Simulation summary

DFT (PBEsol) predicts that BiO2 [C2/c] (remark: without LO-TO splitting) has a top zone-centre optical mode of 633 cm⁻¹. PET-OMat-S (machine-learned potential) predicts that KRbLaYTe$_{4}$ [P2/m] (-1.6% biaxial strain in the (001) plane) (remark: without LO-TO splitting) has a top zone-centre optical mode of 163 cm⁻¹. hybrid DFT (HSE06) predicts that BaSc$_{2}$O$_{2}$ [I4/mmm] has an elastic constant C$_{33}$ of 59.18 GPa, an elastic constant C$_{44}$ of 11.94 GPa, a Hill-averaged Poisson ratio of 0.247, a longitudinal wave velocity of the polycrystalline aggregate of 4.627 km s⁻¹, a polycrystalline shear wave velocity of 2.681 km s⁻¹ and a Debye characteristic temperature from elastic data of 305.1 K. DD-r2SCANH predicts that ordered BeSnP$_{1.5}$As$_{0.5}$ [C2] (+2.4% biaxial strain in the (001) plane, other dimensions held) has a calculated E$_{g}$ of 1.51 eV. rev-vdW-DF2 gives Co$_{2}$N [Pnnm] (+2.4% biaxial strain in the (001) plane) (remark: without LO-TO splitting) a top zone-centre optical mode of 592 cm⁻¹. DFT (r2SCAN) gives LuLiSTe [R$\bar{3}$m] a min. optical phonon freq. at Γ (imag. as negative) of 56.96 cm⁻¹, an ε$_{∞}$ (isotropic average) of 6.245, an isotropically averaged refractive index n(λ → ∞) of 2.499 and a double refraction (n$_{e}$ − n$_{o}$) of -0.023. DFT (PBEsol) gives ordered Mg$_{0.25}$Cd$_{0.25}$Hg$_{0.5}$Te [P$\bar{4}$2m] a min. optical phonon freq. at Γ (imag. as negative) of 16.64 cm⁻¹, an average κ$_{L}$ at room temperature of 1.335 W/(m K), a 300 K lattice thermal conductivity (LTC) transverse to the c axis of 1.417 W/(m K) and a Tr(κ$_{L}$)/3 at room temperature with zero isotopic mass variance of 1.339 W/(m K). DFT (r2SCAN) gives Fe3Ge [Pm-3m] (remark: without LO-TO splitting) a top zone-centre optical mode of 300 cm⁻¹. DFT (PBEsol) predicts that Zr$_{2}$CN [I4$_{1}$/amd] has a V/N of 12.3 A^3/atom. r2SCAN+D3(BJ)-ATM predicts that KN3 [R-3m] has a V/N of 19.9 A^3/atom. Experiment gives KN3 (I4/mcm) a volume of 16.62 Å³/atom (diffraction). MACE-MPA-0 (machine-learned potential) predicts that Ti$_{2}$CoAl$_{3}$ [P4/mmm] (on the lattice of Mn2CoAl3) (remark: without LO-TO splitting) has a top zone-centre optical mode of 468 cm⁻¹. r2SCAN+SOC predicts that trigonal ZrNb2ReS8 [P3m1] (remark: doubtful: the cells may be in different spin or electronic states, so their differences needn't come from the stated change) has a net magnetization of 0.03 Bohr magnetons per atom. DFT (PBEsol) gives Ti$_{4}$BN$_{3}$ [R$\bar{3}$m] an elastic constant C$_{33}$ of 464.4 GPa, an elastic constant C$_{44}$ of 206.3 GPa, a Hill-averaged Poisson ratio of 0.239, a longitudinal wave velocity of the polycrystalline aggregate of 9.730 km s⁻¹, a polycrystalline shear wave velocity of 5.696 km s⁻¹ and a Debye characteristic temperature from elastic data of 881.1 K. DFT (PBEsol) predicts that RbIrTe2 [P63/mmc] has a Debye characteristic temperature from elastic data of 195.4 K. DFT (PBEsol) predicts that CdGeTeO6 [P312] (remark: doubtful) has a hole conductivity effective mass (directional harmonic mean) of 1.206 m0. DFT (LDA) gives Zr$_{2}$TiCu [P4/mmm] a formation energy of -0.08 eV/atom.